[r²SCAN] In5P2AsN2 [R3m, No. 160]: volume per atom = 22 Å3/atom
[r²SCAN] Ti6PdIn [Pm-3, No. 200]: density of electronic states g(E) within roughly 0.2 eV on either side of the Fermi level = 1.142 states/eV per atom
[r2SCAN-L] Co2NiCdN [P4/mmm, No. 123]: ΔE_f = 0.0 eV/atom
[RPA@r2SCAN] Ti2PdPtGe2 [P-4m2, No. 115]: mixing energy relative to TiPtGe and TiPdGe in the F-43m structure = 5.197 meV atom⁻¹
[HSE] Co2ZrGe2 [I4/mmm, No. 139], -1.6% biaxial strain in the (110) plane: volume per atom = 14 Å3/atom
[PBEsol0] Ca4BiTe2Br [I4/mmm, No. 139], at 1 GPa: computed direct gap E_g,dir = 2.219 eV
[DFT-LDA] CoTe2 [P-3m1]: computed band gap = 0.0 eV; vs experiment: CoTe2 (Pnnm): band gap 0 eV (a metal, no gap)
[r²SCAN] Cs2InScS4 [P-3m1, No. 164], on the lattice of Rb2InScS4 (remark: without LO-TO splitting): top zone-centre optical mode = 353 cm⁻¹
[PBEsol+DMFT] ZrTiNiSi3 [Amm2, No. 38]: maximum long-time d-shell magnetic moment in the paramagnetic phase = 0.174 μ_B, max. d-shell μ_inst = 1.638 μ_B, mass enhancement factor = 1.195
[r2SCAN+D3(BJ)-ATM] TiRhPdCu [Pmmm, No. 47], on the lattice of ZrRhPdCu: density of electronic states g(E) within roughly 0.2 eV on either side of the Fermi level = 0.312 states/eV per atom, average Fermi velocity = 3.003 10⁵ m/s
[PBEsol+DMFT] Sr2TiRuO6 [I4/m, No. 87], at 10 GPa: computed band gap = 0.0 eV
[TM] W2B [I4/mcm, No. 140]: computed band gap = 0.0 eV; vs experiment: band gap 0 eV (a metal, no gap)